First-principles data

[hybrid DFT (HSE06)] Na2CsH2F (Immm, No. 71), neutral H vacancy (VH), 30-atom cell: computed widest gap near the Fermi level = 2.211 eV, computed gap between filled and empty levels = 1.114 eV, net spin moment of the cell = 1 μB, largest spin moment on one atom = 0.019 μB
[PET-MAD-S 1.6 (machine-learned potential)] ZnRhRuTi (P4mm, No. 99): lowest optical phonon at the zone centre (negative if imaginary) = 125.7 cm⁻¹
[PET-MAD-S 1.6 (machine-learned potential)] MgCs2Br4 (100) (I4/mmm, No. 139), 8.0 Å film: surface energy = 0.2 J/m2
[r2SCAN+D3(BJ)] GaGeTe3 (P-31m, No. 162): density = 5.835 g/cm³, mean distance to the nearest neighbour = 2.594 Å, lattice constant a = 6.953 Å, lattice constant c = 7.140 Å, mean distance from Ga to its 6 nearest neighbours = 2.864 Å
[PET-OMat-S (machine-learned potential)] PdLaGe2 (Cmcm, No. 63): bulk modulus = 84 GPa
[hybrid DFT (HSE06)] AuIrSr2C (P4/mmm, No. 123), Ba substitutional on Sr (BaSr), 1 in 12: density of states within about 0.4 eV of the Fermi level = 0.301 states/eV per atom
[TPSSh] rock-salt SrO (Fm-3m): computed widest gap near the Fermi level = 4.210 eV, computed gap between filled and empty levels = 4.210 eV; vs measured: band gap 6.1 eV (rocksalt, powder, O K-edge XES and XAS)
[MACE-MPA-0+D3(BJ) (machine-learned potential)] Hg3Cd4Te7 (Imm2, No. 44), neutral Cd vacancy (VCd) (site 3 of 4), 28-atom cell, from the pure elements: formation energy = 2.0 eV